DFT results

r²SCAN predicts that the (031) surface of SrCu2SnSe4 (Ama2) (remark: may be polar) has a surface energy γ of 0.42 J/m². HSE06+D3 predicts that Cu$_3$AsS$_4$ (P-43m) has a calculated lowest direct bandgap of 1.18 eV, a calculated E$_g$ (with SOC) of 1.14 eV, a ρ of 3.71 g/cc and a formation energy with respect to competing phases of 292 meV per atom. Experiment gives Cu3AsS4 (Pmn21) a smallest direct gap of 1.44 eV (optical and photocurrent spectra). Experiment gives Cu3AsS4 (enargite, Pmn21) a density of 4.46 g/cm³ (natural mineral, 1.1% Sb, 0.8% Fe). Experiment gives Cu3AsS4 (phase not stated) a band gap of 1.24 eV (298 K). HSE06, as a correction to r2SCAN+rVV10 gives a (100) slab of PbThO$_4$ (P2$_1$/c) (remark: about 1.0 eV more on a face of like energy) an IP (HSE06) of 6.59 eV and an EA (HSE06, most stable surface) of 4.09 eV. r2SCAN+rVV10 predicts that Cu$_2$HgSiTe$_2$Se$_2$ (C2) has a bulk modulus B of 62 GPa. r2SCAN+rVV10 predicts that Y$_2$HfS$_5$ (Pnma) has an atomic volume of 20.0 Å³/atom. Experimentally, it has a volume of 19.96 Å³/atom (diffraction). r2SCAN+rVV10 gives KNaZn$_2$H$_2$Te$_2$ (P2$_1$/m) a ρ of 3.86 g/cc and a cohesive energy (E$_{coh}$) of 2.44 eV per atom. r2SCANh predicts that Mg$_6$Be$_6$PbSn$_{11}$P$_{24}$ (C2) has an atomic volume of 22.3 Å³/atom. HSEsol gives Ag$_7$NiAl$_7$SiTe$_{16}$ (P2) a net magnetic moment μ of 0.03 μ_B/atom. r2SCAN+D4 gives Bi$_2$MoO$_6$ (C2) an atomic volume of 14.9 Å³/atom. Experiment gives Bi2MoO6 (Pca21) a volume of 13.64 Å³/atom (diffraction). r²SCAN predicts that LaAlSi$_2$S$_6$ (R3) has a r2SCAN high-frequency relative permittivity of 5.29. r²SCAN gives Na$_4$Mg$_3$CdH$_{12}$ (P-1) an atomic volume of 11.2 Å³/atom. r²SCAN predicts that CaTi$_2$O$_5$ (Pnma) has a ρ of 3.26 g/cc, a formation energy with respect to competing phases of 34 meV per atom and a cohesive energy (E$_{coh}$) of 6.58 eV per atom. r2SCAN+U gives Ni9O14 (P-1) (element: O) an O vacancy formation energy E$_{vac}$ at the surface of 1.14 eV. r2SCAN+U predicts that TlNi2GeO3(AsO4) (R-3) has a formation energy of -1.48 eV per atom. r2SCAN+rVV10 predicts that RaZn3Se4 (P3121) has a net magnetic moment μ of 0.00 μ_B/atom. r²SCAN predicts that Ag$_3$Cu$_4$O$_8$ (P-1) has an atomic volume of 12.3 Å³/atom. r²SCAN gives a (0001) slab of In$_5$Al$_7$N$_7$ (P3m1) a surface energy γ of 0.18 J/m². r²SCAN gives Pb$_4$La$_4$Th$_5$O$_{20}$ (Cmcm) a G of 27 GPa and a modulus of elasticity in tension of 69 GPa. HSE gives rock-salt CdTe (Fm-3m) a calculated band-gap energy of 0.00 eV. Measurements on CdTe (β, F-43m) find a band gap of 1.44 eV (300 K). GGA-PBEsol predicts that CsTi$_3$O$_6$ (C2/m) has a G of 30 GPa and a modulus of elasticity in tension of 79 GPa. r²SCAN predicts that Pd2HgAl (P4/mmm) has a net magnetic moment μ of 0.00 μ_B/atom. r2SCAN+rVV10 predicts that La$_4$C$_9$ (R3c) has a net magnetic moment μ of 0.00 μ_B/atom. r²SCAN gives a (010) slab of CaLaInSnO$_6$ (Pc) a surface energy γ of 1.26 J/m². r²SCAN predicts that Ga$_4$NbO$_8$ (C2/m) has a G of 74 GPa and a modulus of elasticity in tension of 192 GPa.